At the MACE-MPA-0+D3(BJ) (machine-learned potential) level, InTlS3 (R3m) (+2% biaxial strain in the (0001) plane, other dimensions held) shows a strain energy of 7.684 meV per atom and an avg. in-plane stress (+ = tension) of 2.637 GPa.
At the PET-OMat-S (machine-learned potential) level, dhcp Pd shows a lowest zone-center optical phonon frequency (negative if imaginary) of 52.05 1/cm.
At the GGA-PBEsol level, ordered PbS0.5Se0.5 (Imma) shows a heat of formation of -0.54 eV per atom.
According to AM05, NaCl-type NaI (-1% biaxial strain in the (111) plane) has an electron band mass of 0.27 mₑ.
According to GGA-PBEsol, Sn2Sc2Ca (P4mm) (at 2 GPa) has a volume per atom of 32.0 A^3/atom.
According to HSE06@PBE, NiAs-type BeS has a calculated lowest direct band-gap energy E_dir of 4.523 eV.
According to GGA-PBEsol, ordered LiCd0.5Zn0.5P (R3m) (+2% biaxial strain in the (0001) plane) has a lowest zone-center optical phonon frequency (negative if imaginary) of 75.04 1/cm.
According to GGA-PBEsol, ordered Sc0.4In0.2Al0.4N (R-3m) (+1.5% biaxial strain in the (0001) plane) has an a of 3.123 Å, a length of lattice vector c of 37.52 Å, a mass density of 5.168 g cm⁻³, an average nearest-neighbor distance of 2.166 Å, a distance from indium to the closest atom in its first coordination shell of 2.303 Å and a largest In–ligand distance in the first coordination shell of 2.303 Å.
According to GGA-PBE, a sheet of Hf2ZrS2Se4 (+1% biaxial strain in its plane) has an average nearest-neighbor distance of 2.619 Å, a geometric thickness (center to center of the outermost atoms) of 3.203 Å, a distance from hafnium to the closest atom in its first coordination shell of 2.546 Å and a largest Hf–ligand distance in the first coordination shell of 2.715 Å.
According to DFT-LDA, ordered ZnSn0.5Ge0.5O3 (R3) has a hole effective mass (harmonic mean over directions) of 2.250 mₑ.
At the GGA-PBEsol level, GaIn5Sb6 (Pm) (-1.2% uniaxial strain along [010]) shows a volume per atom of 33.5 A^3/atom.
At the GGA-PBE level, WMoSiN (Pmm2) (+1% uniaxial strain along [010]) shows a volume per atom of 13.0 A^3/atom.
At the PET-OMat-S (machine-learned potential) level, SiC (C2/m) shows a volume per atom of 11.0 A^3/atom. As measured, SiC (R3m) has a volume of 10.33 Å³/atom (diffraction).
At the SevenNet-l3i5 (machine-learned potential) level, CsRbFe4As4 (Cmmm) shows a heat of formation of -0.32 eV per atom.
At the GGA-PBE level, Mg2SnGeO6 (R3) (-2% biaxial strain in the (11-20) plane) shows a strain energy of 9.249 meV per atom and an avg. in-plane stress (+ = tension) of -6.878 GPa.
According to CHGNet 0.3.0 (machine-learned potential), TlSe-type TlInTe2 (I4/mcm) (+1% biaxial strain in the (110) plane) has a volume per atom of 36.3 A^3/atom. Measurements on unstrained TlInTe2 (I4/mcm) find a volume of 32.28 Å³/atom (diffraction).
According to MACE-MPA-0 (machine-learned potential), WCrN2 (Pmm2) (+2% uniaxial strain along [010]) has a volume per atom of 9.2 A^3/atom.
According to PW91, KScNb2O6 (Amm2) (on the lattice of KScTi2O6) has a near-Fermi-level density of states (DOS, window half-width ≈ 0.2 eV) of 0.309 states/eV per atom.
According to PET-OMat-S (machine-learned potential), a sheet of NbS2 has a mean 2D Young's modulus of 71.76 N/m.
At the HSE06@PBE level, BiLaBaCl8 (C2) (+2% uniaxial strain along [010]) shows a calculated lowest direct band-gap energy E_dir of 4.429 eV.
At the GGA-PBEsol level, SiCO4 (P2) shows a lowest zone-center optical phonon frequency (negative if imaginary) of 93.16 1/cm.
At the PET-OMat-S (machine-learned potential) level, gamma''-FeN shows a polycrystalline longitudinal sound velocity of 7.320 km/s, a S-wave velocity of the polycrystalline material of 3.034 km/s and a Debye temperature Θ_D from the average sound velocity of 483.8 K.
At the PET-MAD-S 1.6 (machine-learned potential) level, AgCs2SbBr6 (P4/mmm) (P4/mmm order with 33% unlike pairs) shows a volume per atom of 36.1 A^3/atom.
According to SevenNet-l3i5 (machine-learned potential), CoCuAl5 (Cm) has a Voigt–Reuss–Hill shear modulus of 39.00 GPa, a modulus of elasticity (Hill average) of 104.7 GPa, a Poisson's ratio (Voigt–Reuss–Hill average) of 0.343, a polycrystalline longitudinal sound velocity of 6.180 km/s, a S-wave velocity of the polycrystalline material of 3.023 km/s and a Debye temperature Θ_D from the average sound velocity of 416.4 K.